r2SCAN+D3(BJ) gives C<sub>2</sub>H<sub>4</sub>As<sub>4</sub> (Cc) an electron effective mass of 0.67 m_e.
DFT (r2SCAN) predicts that ThCr2Si2-type BaCu<sub>2</sub>S<sub>2</sub> ([001], [100] shear strain component = +1.8%) (remark: doubtful: the differences between the cells may be largely numerical noise or rounding) has a lowest optical-branch frequency at the BZ center (negative for an imaginary mode) of 72.70 cm-1.
PBEsol+SOC gives CoCu<sub>6</sub> intermetallic (R-3) an average DOS within approximately ±0.2 eV of the Fermi level of 0.719 states/eV per atom, a highest spin moment of any atom of 1.369 μB and a maximum absolute local orbital moment of 0.107 μB.
DFT-PBEsol gives Al<sub>2</sub>InGa<sub>5</sub>As<sub>7</sub>Sb (Pm) (+1% [001] uniaxial strain) a volume per atom of 24.5 Å³/atom.
HISS predicts that the vanadium cobalt germanide VCoGe<sub>2</sub> (P4/nmm) (biaxially strained by -0.5% in the (001) plane) has an average DOS within approximately ±0.2 eV of the Fermi level of 0.262 states/eV per atom.
DFT-PBEsol gives Mn2GeIn (P4/mmm) a formation energy from the elements of 0.10 eV/atom.
r2SCAN+D3(BJ) gives Si<sub>4</sub>GeSn<sub>3</sub> (P3m1) (biaxially strained by -1.6% in the (0001) plane) an energy relative to the unstrained structure of 6.686 meV per atom and a mean in-plane normal stress in the tension-positive convention of -2.698 GPa.
r2SCAN-L predicts that the titanium indium aluminum oxide TiIn<sub>2</sub>AlO<sub>6</sub> (R3) (biaxially strained by -2% in the (0001) plane) has an average DOS within approximately ±0.2 eV of the Fermi level of 0.461 states/eV per atom, a spin polarisation in the vicinity of the Fermi level of 95.22 % and a highest spin moment of any atom of 0.789 μB.
vdW-DF-cx gives Ni3P2 (P-4m2) an average DOS within approximately ±0.2 eV of the Fermi level of 0.743 states/eV per atom.
In the lab, Bi2Se3 (trigonal layered, R-3m) at ambient pressure shows a band gap of 0.2 eV (optical measurement). HSE06+D3 gives Bi2Se3 (C2/m) (at 1 GPa) a calculated E<sub>g</sub> of 0.83 eV.
PET-OMAD-S (machine-learned potential) gives GaAl5SbAs5 (Pmm2) (+4.5% shear strain between [100] and [010]) an energy relative to the unstrained structure of 3.596 meV per atom and a τ of 1.065 GPa.
DFT (LDA) predicts that SrPtCuZn intermetallic (R3m) (remark: doubtful: it includes the strain energy of another functional's geometry) has a formation energy from the elements of -0.42 eV/atom.
mTASK gives LuTe (lutetium monotelluride) (P6<sub>3</sub>/mmc) (remark: doubtful) an average DOS within approximately ±0.2 eV of the Fermi level of 0.303 states/eV per atom.
PBEsol+D4 predicts that KRb3Li4Te4 (P-1) has a volume per atom of 30.1 Å³/atom.
DFT (r2SCAN) predicts that Al<sub>7</sub>As<sub>3</sub>Bi<sub>4</sub> (R3m) (in the Al<sub>7</sub>As<sub>3</sub>Sb<sub>4</sub> lattice) has an average nearest-neighbor distance ⟨d<sub>NN</sub>⟩ of 2.544 angstrom and a mean distance d<sub>avg</sub> of the 4 nearest atoms from the Bi site of 2.650 angstrom.
MS2 predicts that the platinum vanadium molybdenum selenide PtVMoSe<sub>6</sub> (Cm) has a calculated E<sub>g</sub> of 0.00 eV.